PBE gives Al4Ba (space group I4/mmm) (+3% biaxial strain in the (001) plane) a volume of 24.6 Å^3/atom.
HSE06@PBE predicts that an isolated sheet of W2SeTe3 (remark: doubtful) has a conduction band minimum below the vacuum level of 3.09 eV.
PET-OMAD-S+D3(BJ) (machine-learned potential) gives BiSb3S6 (space group R3m) an E_form of -0.40 eV atom⁻¹.
PBEsol gives a sheet of Zr2TaTiSe8 (remark: doubtful) a workfunction of 5.12 eV.
PBEsol predicts that VZr2HfSe8 (space group R3m) (at 4 GPa) has a spin polarisation near the Fermi level of 27.06 % and a maximum spin magnetic moment on a single atom of 1.575 Bohr magnetons.
rVV10 gives MoWTaS6 (space group P3m1) (+0.75% biaxial strain in the (0001) plane) a volume of 19.1 Å^3/atom.
PBE0@PBE gives defect chalcopyrite CdIn2Te4 (space group I-4) a computed Eg of 2.16 eV. In experiments on it, the band gap is 1.15 eV (indirect).
PET-OMAD-S (machine-learned potential) gives Nb2CN (space group P4/nmm) (-2.4% uniaxial strain along [001]) a volume of 10.7 Å^3/atom.
r²SCAN predicts that InPt2As (space group Pmn21) (remark: doubtful: it includes the strain energy of another functional's geometry) has an E_form of -0.45 eV atom⁻¹.
HSE06 gives SnZrPb2O6 (space group P4mm) (on the lattice of Pb2ZrTiO6) a computed minimum direct band gap of 4.059 eV.
SevenNet-0 (machine-learned potential) predicts that an isolated sheet of HfSSe (+0.8% uniaxial strain along a shortest lattice vector) has an E_strained − E_unstrained of 0.423 meV/atom and a σ2D (uniaxial, tensile positive) of 0.418 N/m.
PET-OMat-S (machine-learned potential) predicts that TiKPCl (space group R3m) (-4.5% uniaxial strain along [0001], other dimensions held) has an E_strained − E_unstrained of 11.39 meV/atom and a σ (uniaxial, tension positive) of -3.579 GPa.
HSE06@PBE predicts that an isolated sheet of ZrSSe (+1.5% biaxial strain in its plane) has a computed minimum direct band gap of 2.432 eV.
PBE predicts that cesium manganese trichloride (CsMnCl3) (space group R-3m) (remark: not the ground state) has a maximum spin magnetic moment on a single atom of 4.446 Bohr magnetons.
PBE predicts that C54 TiSi2 (space group Fddd) has a unit cell dimension a of 4.802 Å, a b-axis lattice constant of 8.262 Å, a c lattice constant of 8.567 Å, a D_calc of 4.066 g/cm3, a ⟨dNN⟩ of 2.542 Å and a smallest first-neighbour distance of titanium of 2.559 Å. When TiSi2 (Fddd) is measured, a = 4.8, b = 8.268, c = 8.552 Å (diffraction, on the paper's own axes) and the density is 3.9 g/cm³ (orthorhombic).
r²SCAN predicts that Nb2CuAl (space group Pmmm) has a D_calc of 7.282 g/cm3, a ⟨dNN⟩ of 2.743 Å, a unit cell dimension a of 2.844 Å, a b-axis lattice constant of 4.005 Å, a c lattice constant of 5.531 Å and a Nb-site bond length averaged over the 12 nearest neighbours of 2.814 Å.
SevenNet-l3i5 (machine-learned potential) predicts that Mn2ZrHfSi2 (space group P-62m) has a C44 of 82.51 GPa.
WC predicts that ZrGe3O8 (space group C222) (on the lattice of ZrTi3O8) has a computed Eg of 1.81 eV.
PBE predicts that Ag6CTe (space group P-6m2) has a volume of 19.7 Å^3/atom.
PBEsol gives WNi (space group P4/mmm) a lowest zone-center optical phonon frequency (negative if imaginary) of 174.4 cm⁻¹.
PW91 predicts that CrMo2Hf3N6 (space group P3m1) (remark: not the ground state) has an electronic DOS in a window of about ±0.4 eV centered on the Fermi energy of 0.392 states/eV per atom, a spin polarisation near the Fermi level of 5.77 % and a maximum spin magnetic moment on a single atom of 2.135 Bohr magnetons.
PET-OMAD-S (machine-learned potential) predicts that GaAl3Sb2As2 (space group Fmm2) has an isotropic shear modulus μ (Hill approximation) of 32.32 GPa and an isotropic Young's modulus in the Voigt–Reuss–Hill (VRH) scheme of 81.48 GPa.
PBE predicts that In2Cu3ScO6 (space group C2/m) (+1.6% biaxial strain in the (001) plane) has a computed minimum direct band gap of 1.154 eV.
PBE predicts that AuGaSeTe (space group P4/mmm) has an E_form of -0.18 eV atom⁻¹.
PBE gives ZnFe6Si (space group P2/m) an E_form of -0.03 eV atom⁻¹.
r2SCAN+rVV10 gives platinum diphosphide (PtP2) (space group P-3m1) an electronic DOS in a window of about ±0.4 eV centered on the Fermi energy of 0.349 states/eV per atom.
PBEsol predicts that GaAgK2Cl6 (space group Fm-3m) (-0.5% biaxial strain in the (111) plane) has a volume of 24.8 Å^3/atom.
rev-vdW-DF2 predicts that Al2BP3 (space group P3m1) has an orientationally averaged effective hole mass (harmonic average) of 0.345 m_e.
Tersoff (force field) predicts that CSi3 (space group P3m1) has a volume of 14.4 Å^3/atom.
PBE+D3(BJ) predicts that MoWTa2S8 (space group Pmm2) has an E_form of -1.06 eV atom⁻¹.
PET-OMAD-S (machine-learned potential) gives Ru5Rh (space group Pmm2) (+4.5% uniaxial strain along [100]) an E_strained − E_unstrained of 35.05 meV/atom and a σ (uniaxial, tension positive) of 17.61 GPa.
PET-OMAD-S (machine-learned potential) predicts that Ge3C (space group P3m1) (+2.4% biaxial strain in the (10-10) plane) has an E_strained − E_unstrained of 10.93 meV/atom and a mean in-plane stress (negative in compression) of 4.115 GPa.